## molybdenum selenide (MoSe2) (P-6m2, no. 187), under 2 GPa pressure
rev-vdW-DF2 results
volume: 20.2 Å3/atom

## CdHgSeTe (Pmm2)
WC results
lowest ω_opt(Γ) (< 0 if imaginary): 21.68 cm^-1

## IrNi3SiGe (P-6m2, no. 187)
PET-OMat-S (machine-learned potential) results
volume: 12.5 Å3/atom

## Cu2HgSnSTe3 (Cm, no. 8), uniaxially strained by +2% along [010]
LDA results
D(E) averaged from about 0.2 eV below to about 0.2 eV above E_F: 0.062 states/eV per atom

## anti-La2O3-type Mg3N2, biaxially strained by +1.5% in the (11-20) plane
BLYP results
effective mass of electrons: 0.17 m₀

## Ba3HfZr2P6 (C2/m)
BEEF-vdW results
volume: 24.9 Å3/atom

## Sn3Si3N8 (Pm, no. 6)
HSE06+BSE results
n(589 nm) with excitonic effects: 2.271

## beryllium manganese telluride (BeMnTe2) (I-42d, no. 122)
HSE06 results
threshold energy for strong absorption (10 per micrometer): 3.222 eV
reflectance at 589 nm: 22.18 %
refractive index n (λ = 589 nm): 2.780
extinction coefficient at 589 nm: 0.000
refractive index n (λ = 193 nm): 2.589
extinction coefficient at 193 nm: 2.106

## C26H26Br2N2Te3 (P-1, no. 2)
HSE06+D3(BJ) results
calculated minimum direct band gap: 1.458 eV

## lead mercury telluride (Pb3HgTe4) (C2/c, no. 15), ordering with P1 symmetry, 42% of pairs unlike
PET-OMat-S (machine-learned potential) results
formation energy per atom: -0.30 eV per atom

## In3N2Sb (P31m, no. 157), [0001] axis strained by +2%, remaining dimensions unchanged
HSE06 results
calculated energy band gap: 0.00 eV

## InNbO4 (P2/c), +1.5% uniaxial strain along [010]
PBEsol results
volume: 12.1 Å3/atom
experiment: unstrained InNbO4 (P2/c): volume = 11.96 Å³/atom (diffraction)

## indium tin antimonide (InSnSb) (R3m, no. 160)
LAK results
D(E) averaged from about 0.2 eV below to about 0.2 eV above E_F: 0.403 states/eV per atom

## rock salt HgSe (Fm-3m, no. 225)
PBEsol+D3(BJ) results
D(E) averaged from about 0.2 eV below to about 0.2 eV above E_F: 0.493 states/eV per atom
Fermi-surface average of v_F: 7.343 10⁵ m/s

## Co-Cd compound CoCd2 (Fddd, no. 70)
PBEsol results
formation energy per atom: 0.19 eV per atom

## Ti-Fe-Ni-Ga compound TiFeNiGa (F-43m, no. 216)
PBEsol results
remark: not the ground state
formation energy per atom: -0.49 eV per atom

## Sr-Pt-Sn compound SrPtSn (P2_13, no. 198)
SG4 results
D(E) averaged from about 0.4 eV below to about 0.4 eV above E_F: 0.403 states/eV per atom

## Ba4RhAu (C2/m)
PBEsol results
lowest ω_opt(Γ) (< 0 if imaginary): 34.15 cm^-1

## CuGe2Sb3 (Cc, no. 9), under 1 GPa pressure
HSE06 results
calculated energy band gap: 0.00 eV

## Li3VO4 (P2/c), -2% uniaxial strain along [010]
PET-MAD-S 1.6+D3(BJ) (machine-learned potential) results
volume: 8.1 Å3/atom
experiment: unstrained Li3VO4 (Pmn21): volume = 10.65 Å³/atom (diffraction)

## SnPtS2Te2 (P2/m, no. 10), biaxially strained by +2.4% in the (001) plane, cell otherwise fixed
SCAN results
D(E) averaged from about 0.2 eV below to about 0.2 eV above E_F: 0.111 states/eV per atom

## Sc2CI2 (P-3m1, no. 164), biaxially strained by -0.5% in the (0001) plane
HSE06+D3 results
volume: 23.1 Å3/atom

## HgMg4S5 (I-4), +1.5% uniaxial strain along [110]
HSE06 results
cell parameter along the c axis: 5.660 Å
D_calc: 3.262 g/cm³
mean distance to the closest neighbouring atom: 2.461 Å
shortest Hg–neighbor distance in the first coordination shell: 2.570 Å
distance from Hg to its farthest first-shell neighbor: 2.571 Å
mean lateral strain ε_lat: -0.559 %

## La6Sn3O2 (I4/mmm), +0.8% biaxial strain in the (001) plane
r²SCAN results
strain perpendicular to the (001) plane: -0.517 %